DFT results

- Ba2 O8 Ti3 (No. 59): HSE06 calculated band gap Eg 3.86 eV
- TlBi6FeGe4Te18 (P-3m1): r2SCAN+rVV10 calculated band gap Eg 0.00 eV
- In1 K1 Mg5 O7 (No. 10): HSE06 calculated band gap Eg 4.73 eV
- In1 O1 Te2 Ti2 (No. 123): r2SCAN calculated band gap Eg 0.00 eV
- Ru3 Si1 Zn2 (No. 164): r2SCAN calculated band gap Eg 0.00 eV
- Sc1 Se3 Tl1 Zn1 (No. 160): HSE06 calculated band gap Eg 1.57 eV
- Mg3 Pd20 Si6 (No. 139): HSE06 calculated band gap Eg 0.00 eV
- t-lanthanum orthovanadate: DD-r2SCANH with spin-orbit coupling calculated band gap Eg 5.67 eV; vs experimental value: LaVO4 (monoclinic monazite, P21/c): band gap 3.5 eV (powder)
- CuPt-ordered In2SbAs (R3m): r2SCAN+rVV10 calculated band gap Eg 0.00 eV; vs experimental value: InAs0.50Sb0.50 (alloy, zinc blende, F-43m): band gap 0.11 eV (film, 5 K, magneto-infrared transmission)
- Cl1 Ho1 O4 W1 (No. 12): GW (G0W0 from r2SCAN) (remark: 4f levels left out) calculated band gap Eg 6.08 eV
- BeHfN2 (P3m1): HSE06 calculated band gap Eg 3.09 eV
- A15 Mo3Pt: r2SCAN calculated band gap Eg 0.00 eV; vs experimental value: band gap 0 eV (A15, a metal, no gap)
- Ca2 Na2 Si1 Te1 (No. 166): HSE06 calculated band gap Eg 1.36 eV
- Ce3 Ni3 Sb4 (No. 220): HSE06 calculated band gap Eg 0.89 eV
- Se3O4 (R-3): HSE06 calculated band gap Eg 3.30 eV
- Bi4 C6 Cs2 Ta2 Ti1 Zr6 (No. 148): r2SCAN calculated band gap Eg 0.00 eV